Calculated properties

Measurements on La2O2(SO4) (C2/c) find a band gap of 5.3 eV (monoclinic) and a density of 5.56 g/cm³ (directly measured, not X-ray density).
Q: What does r²SCANh give for La2O2(SO4) [C2/c]?
A: The computed least direct gap is 6.63 eV, the computed band gap with spin-orbit coupling is 6.41 eV, the density is 5.47 g/cm³ and the energy above competing phases is -123 meV/atom.

Q: What does HSE06 give for defect chalcopyrite CdAl2Te4 [I-4]?
A: The computed least direct gap is 2.58 eV.

As measured, SnO2 (Pbcn) has a band gap of 3.74 eV (film, optical transmission). As measured, SnO2 (cassiterite, P42/mnm) has a density of 7 g/cm³ (synthetic).
Task: estimate the HSE06 result for α-PbO2-type SnO₂ [Pbcn, #60].
Answer: computed least direct gap 3.22 eV, computed band gap with spin-orbit coupling 3.22 eV, density 7.07 g/cm³ and energy above competing phases 19 meV/atom

Task: estimate the HSE06 result for SnZnAg₂S₄ [I4̄, #82].
Answer: computed least direct gap 1.64 eV

Q: What does HSE06 give for Mo₄Y₂O₁₅ [P2₁/c, #14]?
A: The computed least direct gap is 4.86 eV.

Q: What does HSE06+D3 give for AuSCl [P2₁/c, #14]?
A: The computed least direct gap is 2.25 eV, the density is 6.11 g/cm³ and the energy above competing phases is 36 meV/atom.

Task: estimate the HSE06 result for Pm₂Se₃ [Pnma, #62] (remark: 4f levels left out).
Answer: computed least direct gap 0.93 eV and computed band gap with spin-orbit coupling 0.86 eV

Q: What does r²SCAN give for Cs2PaF6 [Cmcm]?
A: The computed least direct gap is 1.21 eV.